Within PBEsol, Ta2TiNb12 in I4/m (ε_[001] = -1.5%, uniaxial) is found to have a density of states N(E) averaged over approximately E_F ± 0.4 eV of 1.400 states/eV per atom, a strain energy per atom of 1.998 meV per atom and a σ_uniaxial (tensile > 0) of -2.453 GPa.
Within PBEsol, zircon-type ytterbium orthoarsenate is found to have a mean atomic volume of 12.5 Å³/atom. In the lab, it shows a volume of 12.64 Å³/atom (293 K, diffraction).
CaReF6 in R-3 (ε_[0001] = -1.6%, uniaxial) was studied in PBEsol (remark: doubtful: the cell may not be fully relaxed), where its mean atomic volume equals 17.5 Å³/atom.
VPtS2Se2 in Pm was studied in rev-vdW-DF2, where its magnetic moment per atom equals 0.17 Bohr magnetons per atom.
IrRu5 in Cmmm (external pressure of 3 GPa) was studied in MACE-MPA-0 (machine-learned potential), where its mean atomic volume equals 14.0 Å³/atom.
Sc3Mn2IrSnGe2 in Amm2 (uniaxial strain ∥ [010]: +4.5%, transverse dimensions constant) was studied in PBEsol (remark: doubtful), where its strain energy per atom equals 14.22 meV per atom.
chalcopyrite-type zinc germanium diphosphide (biaxially strained by -1.5% in the (110) plane) was studied in PET-OMat-S (machine-learned potential), where its strain energy per atom equals 4.776 meV per atom and its mean in-plane normal stress in the tension-positive convention equals -2.542 GPa.
Sb3AsS3 in R-3m (biaxially strained by -1.5% in the (0001) plane) was studied in r2SCAN+D3(BJ), where its a-axis lattice constant equals 3.859 Å, its c equals 80.72 Å, its crystal density equals 5.133 g/cc, its mean nearest-neighbour distance equals 2.687 Å, its shortest Sb–neighbor distance in the first coordination shell equals 2.646 Å and its first-shell Sb bond distance (max.) equals 2.876 Å.
Within PET-MAD-S 1.6 (machine-learned potential), CsBrF2 in P63/mmc is found to have a ΔH_f of -1.96 eV/atom.
Mg4Cd3Se5Te2 in R3m was studied in PBEsol, where its mean atomic volume equals 22.7 Å³/atom.
Within LDA, Y2Zn2In in P4/mbm (remark: doubtful: it includes the strain energy of another functional's geometry) is found to have a ΔH_f of -0.47 eV/atom.
Within sX-LDA, ordered In0.2Ga0.2Al0.6Sb in R3m (R3m ordering, 21% unlike pairs) (remark: doubtful: it includes the strain energy of another functional's geometry) is found to have an energy difference ΔE with respect to the R3m arrangement having 14% dissimilar-atom pairs of 0.241 meV per atom.
Within HSE06, TiGaCl6 in R-3 is found to have a density of states N(E) averaged over approximately E_F ± 0.2 eV of 0.223 states/eV per atom, a polycrystalline shear modulus in the Voigt-Reuss-Hill approximation of 23.89 GPa, a Hill-averaged Young's modulus of 54.68 GPa, an elastic modulus C11 of 48.92 GPa, an elastic modulus C12 of 1.62 GPa and an elastic modulus C13 of 17.48 GPa.
Co2IrNi3Ga2 in P-4m2 was studied in PBEsol, where its magnetic moment per atom equals 0.53 Bohr magnetons per atom.
Within HSE06@PBE, Bi2Sb2SeTe5 in Cm (+3% shear strain between [100] and [010]) is found to have a calculated minimum direct band gap of 0.532 eV.
Within LDA, RbCoBiCl6 in P312 (spin-polarized, FM) is found to have a magnetic moment per atom of 0.33 Bohr magnetons per atom.
RhCo3P in Pm-3m was studied in LDA, where its magnetic moment per atom equals 0.97 Bohr magnetons per atom.
urea (CH4N2O) in P-421m (external pressure of 2 GPa) was studied in HSE06+D3, where its mean atomic volume equals 8.1 Å³/atom. Measurements on CH4N2O (P-421m) at ambient pressure find a volume of 9.11 Å³/atom (293 K, diffraction).
Within PET-MAD-S 1.6 (machine-learned potential), ordered Sc0.5Al0.5N in R-3m (remark: without LO-TO splitting) is found to have a highest optical phonon frequency at Γ of 726 cm^-1.
Fe7Pt2Co5 in P4/mmm (at 12 GPa) was studied in MS-B86bl, where its magnetic moment per atom equals 2.08 Bohr magnetons per atom.
AgNiF4 in P21/c (↑↑↓↓) was studied in PBEsol+U, where its density of states N(E) averaged over approximately E_F ± 0.4 eV equals 0.393 states/eV per atom and its max. atomic spin moment m_s equals 1.849 Bohr magnetons.
ordered Sn0.5Ge0.5O in Pc (biaxially strained by +0.5% in the (010) plane) was studied in r2SCAN+rVV10, where its median energy of optical excitations equals 5.002 eV, its strain energy per atom equals 0.040 meV per atom and its mean in-plane normal stress in the tension-positive convention equals 0.331 GPa.
Within HSE06, Zr3PtPdNiAl3 in P-62c is found to have a density of states N(E) averaged over approximately E_F ± 0.4 eV of 0.283 states/eV per atom.
Within PBEsol+DMFT, VFeRhPt in Pmmm (external pressure of 6 GPa) is found to have a largest paramagnetic-state d-shell local moment at long times of 1.101 Bohr magnetons, an instantaneous d-shell moment (maximum over sites) of 2.107 Bohr magnetons and a quasiparticle mass enhancement of 1.959.